Computed values

According to PBE, delafossite AgInO2 (space group R-3m) (-0.5% biaxial strain in the (0001) plane) (remark: doubtful: the gap is so narrow that the bands may be inverted) has an average electron effective mass of 0.27 m0.
According to PBEsol, wurtzite InN (-0.5% uniaxial strain along [0001]) has a C44 of 48.07 GPa, a strain energy of 0.216 meV/atom, a σ (uniaxial, tension positive) of -0.858 GPa, a Poisson's ratio (Voigt–Reuss–Hill average) of 0.326, a longitudinal sound velocity vl (polycrystalline) of 5.477 km s⁻¹ and an isotropic aggregate VS of 2.786 km s⁻¹. In the lab, InN (P63mc) shows a C44 of 55 GPa (film, grazing-incidence inelastic x-ray scattering).
At the SevenNet-0 (machine-learned potential) level, TaWMoAs3 (space group P3m1) (remark: without LO-TO splitting) shows a highest optical phonon frequency at Γ of 253 cm^-1.
At the LAK level, trigonal Ga1 In1 N3 Sc1 (space group P3m1) shows an average electron effective mass of 0.48 m0.
At the PBEsol level, tetragonal Ga1 In1 N2 (space group P-4m2) (+1% biaxial strain in the (110) plane) shows an out-of-plane strain ε⊥ for the (110) orientation of -1.243 %.
According to LDA, rhombohedral Al1 H3 (space group R-3c) (+2% biaxial strain in the (10-10) plane) has a strain energy of 1.614 meV/atom and a mean in-plane stress σ∥ (positive = tensile) of 2.482 GPa.
At the RPBE level, CaC2-I (space group I4/mmm) (at 5 GPa) shows an atomic volume of 15 Å^3/atom. Experimentally, CaC2 (P-1) at ambient pressure has a volume of 16.32 Å³/atom (diffraction).
According to PBE, body-centered cubic Na has a density of electronic states g(E) within roughly 0.2 eV on either side of the Fermi level of 0.463 states/eV per atom, a Fermi velocity averaged over the Fermi surface of 10.68 10⁵ m/s, a modulus of rigidity (Hill average) of 2.68 GPa, a VRH Young's modulus of 7.21 GPa, a C11 of 8.59 GPa and a C12 of 7.23 GPa. When it is measured, the shear modulus is 2.53 GPa (bcc, 298 K), the Young's modulus is 6.79 GPa (bcc), the C11 is 7 GPa (single crystal, 300 K) and the C12 is 6.2 GPa (300 K).
At the optB88-vdW level, ZrNCl (space group R-3m) (at 4.5 GPa) shows an atomic volume of 16 Å^3/atom. Experiment gives ZrNCl (R-3m) at ambient pressure a volume of 17.29 Å³/atom (diffraction).
At the r2SCAN level, tetragonal Au2 Lu1 (space group I4/mmm) shows a density of electronic states g(E) within roughly 0.2 eV on either side of the Fermi level of 0.304 states/eV per atom and a Fermi velocity averaged over the Fermi surface of 7.376 10⁵ m/s.
At the PBEsol level, tetragonal Ag1 Br2 Cu1 (space group P4/mmm) shows a density of electronic states g(E) within roughly 0.4 eV on either side of the Fermi level of 0.241 states/eV per atom, a modulus of rigidity (Hill average) of 12.14 GPa, a VRH Young's modulus of 34.07 GPa, a max. Γ phonon freq. (computed cell) of 164.5 cm^-1, a Poisson's ratio (Voigt–Reuss–Hill average) of 0.403 and a longitudinal sound velocity vl (polycrystalline) of 3.360 km s⁻¹.
At the PBEsol level, B2 ScRu (space group Pm-3m) shows a density of electronic states g(E) within roughly 0.2 eV on either side of the Fermi level of 0.958 states/eV per atom, a Fermi velocity averaged over the Fermi surface of 5.121 10⁵ m/s, a modulus of rigidity (Hill average) of 57.44 GPa, a VRH Young's modulus of 153.6 GPa, a C11 of 257.2 GPa and a C12 of 106.9 GPa. When it is measured, the Young's modulus is 155 GPa (B2).
At the PBE level, LiPt7 (space group Fm-3m) shows a calculated bandgap energy of 0.0 eV.
At the optB88-vdW level, hexagonal Ag2 In1 Sb1 (space group P-6m2) shows an atomic volume of 25 Å^3/atom.
At the optB88-vdW level, LiScS2 (space group R-3m) (at 4 GPa) shows an atomic volume of 17 Å^3/atom.
According to PBEsol, rhombohedral Ge1 S1 Se1 Sn1 (space group R3m) (-1.5% biaxial strain in the (0001) plane) has an out-of-plane strain ε⊥ for the (0001) orientation of 1.745 %.
At the PBEsol level, tetragonal Cu1 Ir1 (space group P4/mmm) shows a ρ × λ (directional average) of 4.386 10⁻¹⁶ Ω m², a bulk resistivity × MFP, basal plane of 4.049 10⁻¹⁶ Ω m², a ρλ along the c-axis of 5.262 10⁻¹⁶ Ω m², a Poisson's ratio (Voigt–Reuss–Hill average) of 0.354, a longitudinal sound velocity vl (polycrystalline) of 4.765 km s⁻¹ and an isotropic aggregate VS of 2.265 km s⁻¹.
According to PBEsol, trigonal Sb2 Sn3 (space group P-3m1) has an atomic volume of 30 Å^3/atom.
According to GW (G₀W₀@PBE), cubic Te1 Zn1 (space group F-43m) (-3.6% biaxial strain in the (001) plane) has a calculated minimum direct energy gap of 2.312 eV. When unstrained Te1 Zn1 (zinc blende, F-43m) is measured, the band gap is 2.25 eV.
According to HSE06, trigonal Al2 In1 N3 (space group P3m1) (+1.5% biaxial strain in the (0001) plane) has a calculated minimum direct energy gap of 2.371 eV.
According to PBE+D3(BJ), hexagonal C2 Ge1 Si1 (space group P-6m2) (+2.25% shear strain between [11-20] and [0001]) has a compression modulus of 87 GPa.
At the SevenNet-0 (machine-learned potential) level, tetragonal Ag2 Ge1 In1 (space group P4/mmm) shows a min. optical phonon freq. at Γ (imag. as negative) of 37.90 cm^-1.
According to PBEsol, Nb2ZrTiN4 (space group P4mm) has a C33 of 636.3 GPa, a C44 of 107.1 GPa, a Poisson's ratio (Voigt–Reuss–Hill average) of 0.269, a longitudinal sound velocity vl (polycrystalline) of 8.357 km s⁻¹, an isotropic aggregate VS of 4.696 km s⁻¹ and a ΘD (elastic) of 708.7 K.
At the LDA level, rhombohedral Ge2 S1 Te1 (space group R3m) shows a harmonic mean of the directional hole effective masses of 0.106 m0.
According to PET-OMAD-S (machine-learned potential), CaCu5 (space group P6/mmm) has an atomic volume of 14 Å^3/atom.
At the PBEsol level, tetragonal Co2 Si2 Zr1 (space group I4/mmm) (at 10 GPa) (remark: without LO-TO splitting) shows a highest optical phonon frequency at Γ of 558 cm^-1.
At the PET-OMat-S (machine-learned potential) level, MgHgS2 (space group P-4m2) (-1% biaxial strain in the (001) plane) shows an atomic volume of 25 Å^3/atom.
According to PBEsol, rhombohedral C2 Ge1 Zr1 (space group R3m) (remark: doubtful) has a harmonic mean of the directional hole effective masses of 0.643 m0.
According to PBEsol, monoclinic Al1 Cu1 (space group P2/m) (on the lattice of AgAl) has a density of electronic states g(E) within roughly 0.2 eV on either side of the Fermi level of 0.380 states/eV per atom.
According to r2SCAN, rhombohedral Hf1 N2 Ti1 (space group R-3m) has a volumetric mass density of 9.973 g/cm3, an avg. NN distance rNN of 2.188 angstrom and an a-axis lattice constant of 3.117 angstrom.
According to PBEsol, Ni3Si (space group Pm-3m) (+1.6% uniaxial strain along [111]) has a min. optical phonon freq. at Γ (imag. as negative) of 199.7 cm^-1.
According to r2SCAN, Ti2InC (space group P63/mmc) has an atomic volume of 15 Å^3/atom.